Simulation summary

## Cr5B3 [I4/mcm], +1.5% biaxial strain in the (001) plane
r²SCAN results
lattice constant a: 5.491 Å
lattice constant c: 9.773 Å
density: 6.591 g/cm³
mean distance to the nearest neighbour: 2.093 Å
shortest distance from B to its first shell of neighbours: 1.829 Å
longest distance from B to its first shell of neighbours: 2.443 Å
expt.: unstrained Cr5B3 (Cr5B3 type, I4/mcm): a = 5.46 Å

## Mg2O3Te2Zn3 [P1]
HSE results
lattice constant a: 5.293 Å
lattice constant b: 6.252 Å
lattice constant c: 6.328 Å
density: 5.217 g/cm³
mean distance to the nearest neighbour: 2.124 Å

## BeCdHg4Te8Zn2 [Cm], external pressure of 1 GPa
r²SCAN results
lattice constant a: 30.35 Å
lattice constant b: 4.428 Å
lattice constant c: 7.695 Å
density: 6.889 g/cm³
mean distance to the nearest neighbour: 2.679 Å
shortest distance from Te to its first shell of neighbours: 2.458 Å

## B4CrW3 [Imm2], -0.75% [100] uniaxial strain
r²SCAN results
lattice constant a: 3.054 Å
lattice constant b: 3.096 Å
lattice constant c: 16.67 Å
density: 13.63 g/cm³
mean distance to the nearest neighbour: 2.060 Å
shortest distance from W to its first shell of neighbours: 2.277 Å

## Co2Cu3In5 [P3m1], external pressure of 8 GPa
r²SCAN results
lattice constant a: 2.991 Å
lattice constant c: 21.03 Å
density: 8.997 g/cm³
mean distance to the nearest neighbour: 2.606 Å
shortest distance from Cu to its first shell of neighbours: 2.411 Å
longest distance from Cu to its first shell of neighbours: 2.672 Å

## C8H26Al2N4 [P-1]
HSE06+D3 results
lattice constant a: 6.066 Å
lattice constant b: 6.828 Å
lattice constant c: 8.564 Å
density: 1.166 g/cm³
mean distance to the nearest neighbour: 1.180 Å
shortest distance from C to its first shell of neighbours: 1.090 Å

## Rb2CaZn2S4 [C2/m]
GGA-PBEsol results
lattice constant a: 15.18 Å
lattice constant b: 3.956 Å
lattice constant c: 7.713 Å
density: 3.570 g/cm³
mean distance to the nearest neighbour: 2.587 Å
β of the conventional cell: 109.2 °

## HfPt2S2Se4 [P3m1]
HSE06+D3 results
lattice constant a: 3.661 Å
lattice constant c: 16.96 Å
density: 8.003 g/cm³
mean distance to the nearest neighbour: 2.497 Å
shortest distance from S to its first shell of neighbours: 2.415 Å
longest distance from S to its first shell of neighbours: 2.527 Å

## C11H8BrN3O [P-1], external pressure of 4 GPa
HSE06+D3 results
lattice constant a: 5.551 Å
lattice constant b: 6.741 Å
lattice constant c: 12.81 Å
density: 2.148 g/cm³
mean distance to the nearest neighbour: 1.175 Å
shortest distance from Br to its first shell of neighbours: 1.870 Å
expt.: C11H8BrN3O (P-1): a = 5.84, b = 7.332, c = 13.336 Å (single crystal, 120 K, single-crystal X-ray diffraction, on the paper's own axes)

## cubic Ge2In2O7
HSE results
lattice constant a: 9.724 Å
density: 7.034 g/cm³
mean distance to the nearest neighbour: 1.942 Å
shortest distance from Ge to its first shell of neighbours: 1.881 Å
longest distance from Ge to its first shell of neighbours: 1.881 Å

## C2GaGeMo4 [P-6m2]
r²SCAN results
lattice constant a: 3.109 Å
lattice constant c: 12.73 Å
density: 8.574 g/cm³
mean distance to the nearest neighbour: 2.271 Å

## Fe2Ni3PtRe4 [P4mm]
GGA-PBEsol results
lattice constant a: 3.068 Å
lattice constant c: 13.40 Å
density: 16.16 g/cm³
mean distance to the nearest neighbour: 2.536 Å

## CoCu4In3 [P3m1]
GGA-PBEsol results
lattice constant a: 2.932 Å
lattice constant c: 17.15 Å
density: 8.551 g/cm³
mean distance to the nearest neighbour: 2.581 Å

## Zr4SnC2Se [P-6m2], -1.5% biaxial strain in the (0001) plane
r²SCAN results
lattice constant a: 3.378 Å
lattice constant c: 13.75 Å
density: 7.168 g/cm³
mean distance to the nearest neighbour: 2.469 Å
shortest distance from Zr to its first shell of neighbours: 2.310 Å
longest distance from Zr to its first shell of neighbours: 2.316 Å

## ordered In0.25Al0.75P0.5Sb0.25As0.25 [Cm], biaxial ε∥ = +1%, (100) plane
HSE results
lattice constant a: 13.46 Å
lattice constant b: 4.139 Å
lattice constant c: 7.189 Å
density: 3.827 g/cm³
mean distance to the nearest neighbour: 2.441 Å
shortest distance from As to its first shell of neighbours: 2.459 Å

## Sr2CoN2O8 [C2/m]
r²SCAN results
lattice constant a: 11.43 Å
lattice constant b: 4.860 Å
lattice constant c: 6.283 Å
density: 3.819 g/cm³
mean distance to the nearest neighbour: 1.605 Å
β of the conventional cell: 103.5 °